Computed values

Q: What does r2SCAN give for BaMgZnS₃ [Pmn2₁]?
A: The calculated direct band gap is 2.93 eV.

Q: What does HSE06 give for Cs2BiVO6 [Pnma]?
A: The calculated direct band gap is 2.73 eV.

Q: What does HSE06 give for Cs2Sn2Te5 [C2/c]?
A: The calculated direct band gap is 1.66 eV.

Q: What does HSE06 give for CuHgInTe₃ [C222₁]?
A: The calculated direct band gap is 0.65 eV, the ρ is 6.56 g/cm3 and the formation energy ΔEcp relative to the most competing phases is 2 meV per atom.

Q: What does HSE06 give for HgGa2SiP4 [I-42m]?
A: The calculated direct band gap is 2.14 eV, the calculated energy gap including spin-orbit interaction is 2.07 eV, the ρ is 4.93 g/cm3 and the formation energy ΔEcp relative to the most competing phases is 4 meV per atom.

Q: What does HSE06 give for GaSbO₄ [Cmmm]?
A: The calculated direct band gap is 3.05 eV.

Task: estimate the HSE06 result for KAgSe₂ [P4/mbm].
Answer: calculated direct band gap 1.46 eV

Q: What does HSE06 give for Ag2HfTiO2(AsO4)2 [Pna21]?
A: The calculated direct band gap is 4.03 eV.

Q: What does HSEsol give for WO₃ [P3]?
A: The calculated direct band gap is 3.00 eV, the ρ is 7.08 g/cm3 and the formation energy ΔEcp relative to the most competing phases is 24 meV per atom.
Measurements on WO3 (P21/c) find a smallest direct gap of 3.5 eV (direct optical gap, photoelectrochemical) and a density of 7.16 g/cm³ (specific gravity).

Q: What does HSE06 give for CsInAs₄ [C2]?
A: The calculated direct band gap is 1.71 eV.

Task: estimate the HSE06 result for Cs₂Cd₂Te₃ [I4/m].
Answer: calculated direct band gap 2.11 eV

Task: estimate the HSE06 result for langasite-type La₃Ga₅HfO₁₄.
Answer: calculated direct band gap 5.61 eV and calculated energy gap including spin-orbit interaction 5.57 eV

Q: What does HSE06 give for π-SnSe [P213]?
A: The calculated direct band gap is 1.61 eV and the calculated energy gap including spin-orbit interaction is 1.52 eV.
In the lab, SnSe (cubic pi-SnS type, 64 atoms per cell, P213) shows a band gap of 1.28 eV (nanostructure, UV-vis-NIR absorption). In the lab, SnSe (orthorhombic, Pnma) shows a smallest direct gap of 1.2 eV (300 K).

Q: What does HSE06 give for Rb2HgGe [Cmcm]?
A: The calculated direct band gap is 0.56 eV.

Task: estimate the HSE06 result for CsSrAsSe₄ [Pnma].
Answer: calculated direct band gap 2.16 eV

Task: estimate the HSE06 result for Li₃CrF₆ [R3].
Answer: calculated direct band gap 6.03 eV and ρ 3.14 g/cm3